Calculated properties

Task: estimate the MACE-MPA-0 (machine-learned potential) result for cubic perovskite strontium ferrate(IV) (Pm-3m, #221) (uniaxial [001] strain of +3%) (remark: without LO-TO splitting).
Answer: top zone-centre optical mode 429 cm⁻¹
As measured, unstrained SrFeO3 (cubic perovskite, Pm-3m) has a highest zone-centre phonon of 559 cm⁻¹ (300 K, far-infrared ellipsometry).

Task: estimate the PBEsol result for GaPS2Se2 (C2, monoclinic) (at the lattice parameters of InPS2Se2) (remark: without LO-TO splitting).
Answer: top zone-centre optical mode 515 cm⁻¹

Q: What does MACE-MPA-0 (machine-learned potential) give for Ag5Sn (R32) (remark: without LO-TO splitting)?
A: The top zone-centre optical mode is 133 cm⁻¹.

Q: What does PBEsol give for triclinic Ti$_4$Ta$_4$CrMo (P-1, #2) (under biaxial strain of -3.6% in the (001) plane) (remark: without LO-TO splitting)?
A: The top zone-centre optical mode is 260 cm⁻¹.

Task: estimate the PBEsol result for RuGa2 (Fddd) (remark: without LO-TO splitting).
Answer: top zone-centre optical mode 294 cm⁻¹

Task: estimate the LDA result for AgSnBi (F-43m) (remark: without LO-TO splitting).
Answer: top zone-centre optical mode 111 cm⁻¹

Q: What does LDA give for tetragonal MoZn$_2$Al (P4/mmm, #123) (+1.5% shear deformation between [100] and [001]) (remark: without LO-TO splitting)?
A: The top zone-centre optical mode is 346 cm⁻¹.

Task: estimate the r2SCAN result for Cd3In3P3Se2S (Cm) (at 1 GPa) (remark: without LO-TO splitting).
Answer: top zone-centre optical mode 349 cm⁻¹

Task: estimate the r2SCAN result for orthorhombic ZnSb$_2$ (Pna2$_1$, #33) (remark: without LO-TO splitting).
Answer: top zone-centre optical mode 208 cm⁻¹

Task: estimate the SevenNet-l3i5 (machine-learned potential) result for Ca2GeO4 (Ama2) (remark: without LO-TO splitting).
Answer: top zone-centre optical mode 712 cm⁻¹

Task: estimate the PBEsol result for FrKI2 (R-3m) (-1.5% biaxial strain in the (0001) plane) (remark: without LO-TO splitting).
Answer: top zone-centre optical mode 107 cm⁻¹

Task: estimate the vdW-DF2 result for γ′-Ni3Al (Pm-3m) (remark: without LO-TO splitting).
Answer: top zone-centre optical mode 286 cm⁻¹

Q: What does r2SCAN give for orthorhombic Sr$_2$MnO$_3$ (Immm, #71) (remark: without LO-TO splitting)?
A: The top zone-centre optical mode is 537 cm⁻¹.

Q: What does PBEsol give for GaAlAs2 (P3m1) (remark: without LO-TO splitting)?
A: The top zone-centre optical mode is 355 cm⁻¹.

Task: estimate the rVV10 result for Mo3S4Se2 (P3m1) (on the lattice of Zr3S4Se2) (remark: without LO-TO splitting).
Answer: top zone-centre optical mode 276 cm⁻¹

Q: What does PBEsol give for rhombohedral In$_4$GaAsSb$_4$ (R3m, #160) (under 4.5 GPa) (remark: without LO-TO splitting)?
A: The top zone-centre optical mode is 228 cm⁻¹.